We ran r2SCAN on Pb2CoTaO6 (Fm-3m) and found that its volume is 12.0 Å³ per atom.
When BaLaMgTaO6 (I-4, No. 82) is calculated with HSE06, the volume is 13.1 Å³ per atom.
We ran r2SCAN+rVV10 on MnAl2Te4 (I-4, No. 82) and found that its volume is 31.5 Å³ per atom.
Experimentally, CdP2 (Pna21) has a volume of 23.07 Å³/atom (diffraction). We ran r2SCAN+rVV10 on CdP2 (I4122) and found that its volume is 22.0 Å³ per atom.
We ran r2SCAN on Hf2BeB3 (P63/mmc) and found that its volume is 10.5 Å³ per atom.
When CaBe13 (Fm-3c) is calculated with r2SCAN+rVV10, the volume is 9.6 Å³ per atom.
When Li3P7 (P212121) is calculated with r2SCANh, the volume is 19.6 Å³ per atom.
We ran PBE on Ta8PdSe (P4/nmm, No. 129) and found that its volume is 18.6 Å³ per atom.